With r2SCAN+D4, we obtain for MnGeAs2 (space group I-42d) a spin moment per Mn atom of 4.06 Bohr magnetons.

Calculations on BeAl2O4 (space group Pnma) with PET-OMat (a learned potential that was trained on PBE), at its own relaxed structure and not DFT's yield a cell volume per atom of 8.4 Å³/atom. Experimentally, it has a volume of 8.14 Å³/atom (diffraction).

Calculations on ErCl3 (space group C2/m) with r2SCAN yield a cell volume per atom of 31.1 Å³/atom.

With PBEsol, we obtain for aragonite CaCO3 (space group Pnma) a theoretical band gap Eg of 4.14 eV.

Calculations on zhangpeishanite (BaClF) with LAK yield an a-axis lattice constant of 4.431 Å and a c-axis lattice parameter of 7.273 Å. Experiment gives it a = 4.39, c = 7.23 Å (E0_1 type).

With vdW-DF2, we obtain for PrB6 (space group Pm-3m) a cell volume per atom of 10.4 Å³/atom. Measurements on PrB6 (Pm-3m) find a volume of 10.00 Å³/atom (diffraction).

Calculations on beta-MnS (space group F-43m) with optB88-vdW (remark: without LO-TO splitting) yield a highest Γ-point phonon frequency of 290 1/cm. In experiments on MnS (rock salt, Fm-3m), the highest zone-centre phonon is 185 cm⁻¹ (infrared reflectance).

Calculations on Na2B8O13 (space group P21/c) with LDA yield a cell volume per atom of 9.9 Å³/atom. In experiments on it, the volume is 10.60 Å³/atom (diffraction).

Calculations on wurtzite CdSe with revPBE+D3 yield a formation energy per atom of -0.51 eV atom⁻¹. In experiments on it, the formation enthalpy is -143.1 kJ/mol (α, 298 K).

Calculations on Na2SrGeS4 (space group R3c) with r2SCAN+rVV10 yield a cell volume per atom of 22.9 Å³/atom. In the lab, it shows a volume of 23.15 Å³/atom (296 K, diffraction).

Calculations on B1 TaC with HSEsol yield a formation energy per atom of -0.76 eV atom⁻¹. Experimentally, it has a formation enthalpy of -34.6 kcal/mol (298 K).

With vdW-DF3-opt2, we obtain for C54 TiSi2 a formation energy per atom of -0.56 eV atom⁻¹. Experimentally, it has a formation enthalpy of -171 kJ/mol (solute-solvent drop calorimetry).

Calculations on hexagonal perovskite Ba5Ta4O15 with r2SCAN0 yield a formation energy per atom of -3.35 eV atom⁻¹.

Calculations on Ni3Sn4 (space group C2/m) with B3LYP yield an effective isotropic shear modulus μ of 40.8 GPa, a Young's modulus of a randomly oriented polycrystal of 107 GPa, a Poisson coefficient ν in the isotropic approximation of 0.307, a C11 of 165 GPa, a C12 of 61.3 GPa and a C13 of 54.5 GPa. In experiments on it, the shear modulus is 50 GPa (293 K, from Young's modulus and Poisson's ratio measured in compression), the Young's modulus is 133.3 GPa (monoclinic) and the Poisson's ratio is 0.33 (monoclinic).

Calculations on ordered Mg0.75Cd0.25 (space group P63/mmc) with r2SCAN0 yield a formation energy per atom of -0.09 eV atom⁻¹. When it is measured, the formation enthalpy is -22 kJ/mol for Mg3Cd (D019).

Calculations on magnetite (Fe3O4) (space group Fd-3m) with optB86b-vdW yield an a-axis lattice constant of 8.322 Å. In the lab, Fe3O4 (Fd-3m) shows a = 8.4 Å (approximate value).

Calculations on Ba4Cu3Ge20 clathrate with r2SCAN+rVV10 yield a binding energy per atom relative to free atoms of 4.14 eV atom⁻¹.

Calculations on LiClO4 (space group Pnma) with r2SCAN yield an a-axis lattice constant of 8.663 Å, a b-axis length of 6.789 Å and a c-axis lattice parameter of 4.835 Å. In the lab, LiClO4 (Pnma) shows a = 8.645, b = 6.851, c = 4.825 Å (173 K, diffraction, on the paper's own axes).

Calculations on spinel CdCr2S4 (space group Fd-3m) with rev-vdW-DF2 yield an a-axis lattice constant of 10.246 Å. Measurements on it find a = 10.217 Å (diffraction).

Calculations on kotoite-type Ni3(BO3)2 with RPBE yield a high-frequency relative permittivity of 6.01.

Calculations on huebnerite MnWO4 with r2SCAN+U, at 300 K with vibrations yield a cell volume per atom of 11.7 Å³/atom. When it is measured, the volume is 11.53 Å³/atom (diffraction).

With r2SCAN, we obtain for YbAgGe (space group P-62m) a formation energy per atom of -0.57 eV atom⁻¹.

Calculations on zincospiroffite (Zn2Te3O8) with HSE06 yield a theoretical smallest direct gap of 4.83 eV.

With HSE06+D3, we obtain for LiSrAl3N4 (space group P-1) a theoretical smallest direct gap of 4.44 eV.